First-principles data

Crystal, Symmetry, Case, expt., Theory, Remark, Result
15R-silicon carbide, -, +1.6% biaxial strain in the (11-20) plane, "unstrained SiC (15R, R3m): band gap 3.0 eV (indirect)", HSE06, -, theoretical band gap 2.68 eV
BiSbSe₃, P2₁/m, -, -, PET-OMAD-S (machine-learned potential), -, average volume per atom 29.1 Å³ per atom
LaAgGa₂Al, I4̄m2, -, -, HSE06, -, average DOS within approximately ±0.2 eV of the Fermi level 0.201 states/eV per atom; GH 53.37 GPa; Hill-averaged Young's modulus 131.2 GPa; C11 139.6 GPa; C12 42.04 GPa; C13 53.91 GPa
Ba₂Co₂Zn, R3̄m, -, -, LDA, doubtful: it includes the strain energy of another functional's geometry, ΔHf 0.19 eV per atom
VRuSi, P6₃/mmc, -, -, TM, -, theoretical band gap 0.00 eV
La₃CuSnSe₇, P6₃, -, -, r²SCAN+rVV10, -, average volume per atom 26.2 Å³ per atom
zincblende SiGe, -, -, "Si0.5Ge0.5 (alloy, amorphous): optical gap 1.45 eV (film, hydrogenated a-Si,Ge:H, about 50 at.% Ge, glow discharge, Tauc plot)", HSE06, -, theoretical band gap 1.13 eV
Ga₂Al₂As₃Sb, R3m, -, -, LDA, -, average volume per atom 23.7 Å³ per atom
Ru₇Al, Fm3̄m, -, -, HSE06, -, lowest zone-centre optic mode frequency (negative when imaginary) -120.5 1/cm
LaRu₂Ge₂, I4/mmm, -, -, PBEsol, -, average DOS within approximately ±0.2 eV of the Fermi level 0.465 states/eV per atom
MnCoNiCd, F4̄3m, -, -, HSE06, -, average DOS within approximately ±0.2 eV of the Fermi level 0.441 states/eV per atom; spin polarization near the Fermi level -39.42 %; GH 27.87 GPa; Hill-averaged Young's modulus 66.44 GPa; C11 41.25 GPa; C12 33.30 GPa
MgPb₂SnSe₄, C2/m, -, -, LDA, doubtful: it includes the strain energy of another functional's geometry, ΔHf -0.65 eV per atom
LiFeF₄, Cmmm, "+1.6% uniaxial strain along [100], other dimensions held", -, PBEsol, -, theoretical band gap 0.87 eV
Cd₄MgZnSe₅Te, Cm, -2% biaxial strain in the (001) plane, -, PET-OMat-S (machine-learned potential), -, lowest zone-centre optic mode frequency (negative when imaginary) 33.40 1/cm
lead thiosilicate, P2₁/m, -, -, PBEsol, doubtful: two programs disagree under PBEsol, direction-averaged hole mass mh (harmonic mean) 0.545 m₀
Ba₂SH₂, P3̄m1, at 6 GPa, -, r²SCAN+D3(BJ), -, static εr 8.9
Cu₂HgGeSe₂Te₂, Fmm2, +0.8% biaxial strain in the (010) plane, -, r²SCAN, -, average volume per atom 26.2 Å³ per atom
Rb₂AuCuTe₂, P6̄m2, -, -, r²SCAN, -, average volume per atom 32.7 Å³ per atom
CdZn₃SeTe₃, R3m, -, -, Stillinger-Weber (force field), without LO-TO splitting, highest-frequency Γ mode without LO–TO splitting 297 1/cm
3R-tungsten diselenide, -, -, "WSe2 (2H, P63/mmc): smallest direct gap 1.73 eV", HISS, -, theoretical minimum direct band gap 2.102 eV
Tl3In2P3S3, Pmm2, -, -, PBEsol, -, average volume per atom 27.3 Å³ per atom
SiS2, Pnnm, -, SiS2 (I-42d): volume 21.34 Å³/atom (diffraction), PET-MAD-S 1.6 (machine-learned potential), -, average volume per atom 17.4 Å³ per atom
Sn₅C₂Ge₃, R3m, at 4 GPa, -, r²SCAN, -, average volume per atom 22.3 Å³ per atom
GeSiO4, Cmmm, -, -, PET-OMAD-S+D3(BJ) (machine-learned potential), -, lowest zone-centre optic mode frequency (negative when imaginary) 160.0 1/cm; isotropic average of the lattice thermal conductivity tensor at room temperature 55.06 W/(m K); average lattice thermal conductivity of the isotopically pure crystal at room temperature 57.97 W/(m K)